First-principles data

compound	symmetry	case	theory	remark	result	expt.
CN6O	#62	under 4 GPa pressure	r2SCAN+D3(BJ)	-	lattice constant a 5.139 Å; lattice constant b 5.177 Å; c lattice constant 13.13 Å; density ρ 2.130 g/cm³; mean nearest-neighbor separation 1.171 Å; shortest bond length from N to its first coordination sphere 1.119 Å	CN6O (Pnma): a = 5.431, b = 5.797, c = 13.8 Å (150 K, diffraction, on the paper's own axes)
lead bromochloride	#11	-	optPBE-vdW	-	volume 32.2 Å³ per atom	-
InLaCuGa2	I-4m2	-	PBEsol	-	electronic density of states near the Fermi level (within about 0.2 eV) 0.268 states/eV per atom; shear modulus (VRH average) 49.36 GPa; Young's modulus (Voigt–Reuss–Hill average) 123.7 GPa; elastic constant C11 137.7 GPa; elastic constant C12 45.82 GPa; elastic constant C13 60.56 GPa	-
Ag2LuGaSe4	#82	-	PBEsol	without LO-TO splitting	maximum zone-center phonon frequency (no LO-TO splitting) 236 cm-1	-